DFT results

SevenNet-0 (machine-learned potential) gives monoclinic thallous carbonate (#12) (remark: doubtful: it relaxed to a cell whose proportions differ from the given one's by over 8%) an average volume per atom of 18.7 Å³/atom.

PBEsol gives orthorhombic Ga2BP3 (#44) (-3% equibiaxial strain in (001)) an electron effective mass m* of 0.29 m_0.

LAK gives InAl4N5 (R3m) a calculated smallest direct gap of 1.948 eV. When Al0.8In0.2N (alloy, P63mc) is measured, the band gap is 4.24 eV (film, along c, 300 K, spectroscopic ellipsometry).

PBEsol predicts that orthorhombic lead zirconate titanate 50/50 (#25) ((001) in-plane biaxial strain of -2.25%, no out-of-plane cell relaxation) has a calculated smallest direct gap of 2.281 eV.

PBE gives trigonal tantalum molybdenum nitride TaMo2N3 (#164) (+1.5% equibiaxial strain in (10-10)) a DOS within ~0.4 eV of EF of 0.428 states/eV per atom.

PBEsol gives a nanosheet of GeSSe (-1% in-plane biaxial strain) (remark: doubtful) a work function Φ of 5.76 eV.

GW (G0W0@PBE) gives tetragonal TlSbO2 (#99) a calculated smallest direct gap of 2.111 eV.

LDA gives trigonal Cd3S2Te (#164) a lowest ω_opt(Γ) (< 0 if imaginary) of 59.34 cm-1.